crystal; symmetry; case; experimental value; method; remark; result
Cs2TeO4 (cesium tellurate); I4/mmm, no. 139; -; -; MACE-MPA-0 (machine-learned potential); without LO-TO splitting; highest-frequency Γ mode without LO–TO splitting 701 cm^-1
fluorite-type magnesium fluoride; Fm-3m, no. 225; -; MgF2 (P42/mnm): volume 10.88 Å³/atom (diffraction); PET-MAD-S 1.6+D3(BJ) (machine-learned potential); -; mean atomic volume 9.8 A^3/atom
Ag1 Au1 Ir2 Sn8; I4/mmm, no. 139; +4.5% shear strain between [001] and [100]; -; r2SCAN+SOC; -; "D(E) averaged from about 0.4 eV below to about 0.4 eV above EF 0.393 states/eV per atom; strain energy per atom 3.254 meV/atom; shear component of the stress tensor 1.004 GPa"
ordered Al0.25In0.75S; Pm-3m, no. 221; -; -; HSE; doubtful; D(E) averaged from about 0.2 eV below to about 0.2 eV above EF 0.412 states/eV per atom
In3 Na3 S4 Se2; C2/m, no. 12; -; -; r²SCAN; -; ε(0) 14.0
Li2 Si1 Te4 Zn1; I-42m, no. 121; -; -; GGA-PBEsol; -; softest optical mode frequency at q = 0 (negative if unstable) 47.20 cm^-1
Ge1 O5 Si1 Zn1; C2/c, no. 15; -; -; r²SCAN; -; "orientationally averaged electronic relative permittivity εr,∞ 3.394; zero-frequency electronic refractive index (directional average) 1.842"
CaVZnF6; P312; -; -; CAM-B3LYP; -; softest optical mode frequency at q = 0 (negative if unstable) 125.5 cm^-1
ordered Mg0.25Cd0.75Se; P-43m, no. 215; -; -; HSE; -; calculated electronic band gap 1.98 eV
GaAlBAs3; P3m1; -; -; SOGGA11; -; "elastic modulus C33 197.3 GPa; elastic modulus C44 34.16 GPa; Poisson's ratio from the Hill-averaged bulk and shear moduli 0.285; empirical-model Hv 6.580 GPa; polycrystalline longitudinal sound velocity 5.569 km/s; polycrystalline shear wave velocity 3.054 km/s"
ordered BaS0.25Se0.75; P4/mmm, no. 123; on the lattice of Sr4SSe3; -; r²SCAN; without LO-TO splitting; highest-frequency Γ mode without LO–TO splitting 237 cm^-1
ordered SrScIn0.75Ga0.25; I4mm, no. 107; -; -; HSE; -; mean atomic volume 31.7 A^3/atom